DFT results

ZrNbGe2Sb2 in P4mm, -2% biaxial strain in the (001) plane | r2SCAN | volume: 19.6 Å³/atom
2H delafossite CuYO2, under an applied pressure of 10 GPa | PBEsol | volume: 14.0 Å³/atom
Al2In2NAs3 in Cm, No. 8 | PBEsol | volume: 21.5 Å³/atom
BiAsSe in C2/m, No. 12, under an applied pressure of 1.5 GPa | rVV10 | volume: 28.0 Å³/atom
IrRuTaMg in F-43m, No. 216 | PET-OMAD-S (machine-learned potential) | volume: 14.9 Å³/atom
ordered Mg0.5Zn0.5Ga3 in P4/mmm, No. 123 | r2SCAN | volume: 17.4 Å³/atom
PbSn3Si in R3m, No. 160 | r2SCAN | volume: 33.2 Å³/atom
Cd4RbP2As in R-3m, No. 166 | MACE-MPA-0 (machine-learned potential) | volume: 26.7 Å³/atom
CuAu-I Ga0.5Al0.5As | PET-MAD-S 1.6 (machine-learned potential) | volume: 22.9 Å³/atom
ordered Cd0.2Hg0.8Se in I-4, No. 82 | PET-OMAD-S (machine-learned potential) | volume: 28.7 Å³/atom
HfAg2Br6 in P-31m, No. 162 | vdW-DF2 | volume: 32.5 Å³/atom
Mo2VN3 in R32, No. 155 | PET-MAD-S 1.6 (machine-learned potential) | volume: 9.6 Å³/atom
TiCuZnSn in Pmmm | vdW-DF-C09 | volume: 15.7 Å³/atom
Ca2SnS4 in Pbam | PBEsol | volume: 22.2 Å³/atom
RhGaS in Pmn21, -1% uniaxial strain along [010] | r2SCAN | volume: 16.2 Å³/atom
BiNa2CsBr6 in R3, No. 146, biaxial ε∥ = -1.2%, (0001) plane | PET-OMat-S (machine-learned potential) | volume: 36.9 Å³/atom
In2RhPd in Fm-3m, No. 225 | r2SCAN | volume: 17.0 Å³/atom
Zn2Pd2La4BC in I4/mmm, No. 139, uniaxial strain ε = +1.2% along [100] | PBEsol | volume: 22.5 Å³/atom
ordered Sr1.5Ca0.5AuSb in P-4m2, No. 115 | r2SCAN | volume: 29.5 Å³/atom
H2HgNCl in Pmma, No. 51, uniaxial strain ε = +1% along [010] | SCAN+rVV10 | volume: 14.9 Å³/atom
La2Mg3Ba in P4/mmm, No. 123, uniaxial strain ε = -1.5% along [110] | OFR2 | volume: 33.0 Å³/atom
BaLaGa2O6 in Fm-3m | SevenNet-l3i5 (machine-learned potential) | volume: 12.6 Å³/atom
hydrogen bromide phase III, under an applied pressure of 1.5 GPa | r2SCAN+D3(BJ) | volume: 19.1 Å³/atom; vs measured: HBr (Cmc21) at ambient pressure: volume = 23.36 Å³/atom (diffraction)
chalcopyrite silver selenogallate, uniaxial strain ε = +1.6% along [110] | HSE06 | volume: 25.2 Å³/atom; vs measured: unstrained AgGaSe2 (I-42d): volume = 24.26 Å³/atom (diffraction)
AlPt2Ni2 in C2/m, No. 12 | PET-OMat-S (machine-learned potential) | volume: 13.3 Å³/atom
NiCoZr2 in P2_1/m, No. 11, biaxial ε∥ = +0.5%, (001) plane | r2SCAN+rVV10 | volume: 16.1 Å³/atom
PdCs2H2 in I4/mmm, No. 139 | PBEsol | volume: 25.3 Å³/atom
Zr3MoSi2 in Cmmm | PET-OMAD-S (machine-learned potential) | volume: 17.5 Å³/atom
Al3Pt4Ge in Pm, No. 6 | PBEsol | volume: 15.7 Å³/atom
Ga2Cr2YC in P4/mmm, No. 123 | r2SCAN | volume: 14.8 Å³/atom
ordered AlP0.25As0.25Sb0.5 in Cm, No. 8 | r2SCAN+SOC | volume: 25.4 Å³/atom
monoclinic barium carbonate, under an applied pressure of 4 GPa | PBEsol (remark: doubtful: it relaxed to a cell whose proportions differ from the given one's by over 8%) | volume: 13.9 Å³/atom; vs measured: BaCO3 (Pnma) at ambient pressure: volume = 15.19 Å³/atom (diffraction)